crystal  space group  system  theory  remark  result  lab value
Mg1 O3 Zn2  P3m1, #156  +1.5% biaxial strain in the (0001) plane, other dimensions held  r2SCAN  -  nearest-neighbor distance averaged over all atoms 1.993 angstrom; min. Mg–1NN distance 1.982 angstrom; largest Mg–ligand distance in the first coordination shell 1.997 angstrom  -
Hg1 Se1 Te1 Zn1  R3m, #160  -3% uniaxial strain along [0001]  PBE  without LO-TO splitting  highest-frequency Γ mode without LO–TO splitting 204 cm^-1  -
Co2 W1  P-3m1, #164  -  PBE  -  average DOS within approximately ±0.2 eV of the Fermi level 1.346 states/eV per atom; Fermi-surface average of v_F 2.315 10⁵ m/s; degree of spin polarisation around E_F -44.30 %; maximum local spin moment 0.610 μB  -
Co1 Pd1 Si2  P21, #4  -  PET-OMat-S (machine-learned potential)  -  V/N 12.6 Å³ per atom  -
rhombohedral molybdenum disulfide  -  +0.75% biaxial strain in the (0001) plane  LDA  -  V/N 17.0 Å³ per atom  unstrained MoS2 (R3m): volume 17.73 Å³/atom (diffraction)
Ga3AlSb4  Amm2  -1% uniaxial strain along [010]  LDA  -  strain energy per atom 0.793 meV per atom; uniaxial stress σ (positive in tension) -0.870 GPa  -
Al2 P3 Tl1  I-4m2, #119  -  PBE  -  V/N 23.0 Å³ per atom  -
Ru3 Si2  P-6m2, #187  -  LAK  -  V/N 15.0 Å³ per atom  -
Co2 Ir1 Rh1  Cm, #8  +1% uniaxial strain along [010]  optB88-vdW  -  calculated band gap E_g 0.00 eV  -
Bi2 Cs1  Fd-3m, #227  -  LDA  doubtful  average DOS within approximately ±0.2 eV of the Fermi level 0.706 states/eV per atom  -
Nb2 O10 Zr3  C2/m, #12  -2.4% uniaxial strain along [100]  PBE  -  calculated band gap E_g 0.00 eV  -
In1 N5 Sc2 Y2  C2/m, #12  -  r2SCAN  -  V/N 13.0 Å³ per atom  -
Ge1 Se4 Sn1  -  free-standing 2D crystal, +1.2% biaxial strain in its plane  PBE  without LO-TO splitting  highest-frequency Γ mode without LO–TO splitting 267 cm^-1  -
Mn7 O12 Sb1  Cm, #8  -  r2SCAN  -  calculated band gap on the k-point mesh, which may exceed the true gap (0 if below 0.1 eV) 0.00 eV  -
Ga1 In2 O6 Sc1  R3, #146  -  PBE  -  static ε_r 16.7  -
alpha-quartz silica  -  +1.6% biaxial strain in the (0001) plane  GW (G₀W₀@PBE)  -  calculated minimum direct energy gap 8.996 eV  unstrained SiO2 (P42/mnm): optical gap 8.75 eV (single crystal, 290 K, optical absorption threshold)
Se4 Ta1 W1  C2/m, #12  +3% biaxial strain in the (100) plane, other dimensions held  optB88-vdW  -  calculated band gap E_g 0.00 eV  -
2H-tungsten diselenide  P63/mmc, #194  +0.5% biaxial strain in the (0001) plane  PBE+D3(BJ)  -  V/N 20.0 Å³ per atom  unstrained WSe2 (P63/mmc): volume 20.15 Å³/atom (diffraction)
Ag1 Pt1 Ru4  P4/mmm, #123  -  LDA  -  calculated band gap E_g 0.00 eV  -
ZrMoCSi  R3m  -  PBEsol  -  average DOS within approximately ±0.2 eV of the Fermi level 0.430 states/eV per atom; Fermi-surface average of v_F 3.270 10⁵ m/s  -
B4 magnesium oxide  -  -0.8% uniaxial strain along [1-100]  MACE-MPA-0+D3(BJ) (machine-learned potential)  -  strain energy per atom 0.294 meV per atom; uniaxial stress σ (positive in tension) -1.004 GPa  -
Br3 Cs1 Cu2  Cmcm, #63  -2.4% biaxial strain in the (001) plane  PBE0+D4  -  calculated minimum direct energy gap 4.069 eV  unstrained Br3 Cs1 Cu2 (Cmcm): optical gap 3.89 eV (powder, photoluminescence excitation peak at room temperature)
S1 Sb2 Se1 Te1  R3m, #160  -0.75% biaxial strain in the (0001) plane  PET-MAD-S 1.6+D3(BJ) (machine-learned potential)  -  lowest zone-center optical phonon frequency (negative if imaginary) 43.91 cm^-1  -
Hf1 In2 Mg1 O6  P-3m1, #164  +2.25% uniaxial strain along [11-20]  r2SCAN  -  strain energy per atom 2.433 meV per atom; uniaxial stress σ (positive in tension) 2.715 GPa  -
O8 Si3 Ti1  P-4m2, #115  -1% uniaxial strain along [001]  r2SCAN  -  lattice constant a 5.400 angstrom; unit-cell parameter c 7.636 angstrom; density ρ 1.940 g/cm³; nearest-neighbor distance averaged over all atoms 1.624 angstrom; min. Ti–1NN distance 1.786 angstrom; largest Ti–ligand distance in the first coordination shell 1.786 angstrom  -
AlGa3P4  P-43m  -2.4% biaxial strain in the (001) plane  PBEsol  doubtful  static ε_r 11.9  -
C3 Hf4 N5 Zr4  Cm, #8  +1.8% shear strain between [100] and [010]  PBEsol  -  calculated band gap E_g 0.00 eV  -
K2WCl6 (potassium hexachlorotungstate(IV))  Fm-3m, #225  at 1 GPa  AM05  -  V/N 25.0 Å³ per atom  -
Ga1 O7 Sc1 Si2  C2, #5  on the lattice of ScInSi2O7  PBE  -  calculated minimum direct energy gap 3.232 eV  -
MgCdSnGeO6  R3  +1.5% biaxial strain in the (0001) plane  optB88-vdW  -  calculated band gap E_g 1.58 eV  -
Ir5Co3Al8  Amm2  -1% biaxial strain in the (100) plane  SevenNet-0 (machine-learned potential)  -  V/N 12.9 Å³ per atom  -
Al5 Cu3 Zn2  Cm, #8  -  PBEsol+D3(BJ)  doubtful: it includes the strain energy of another functional's geometry  ΔH_f -0.05 eV/atom  -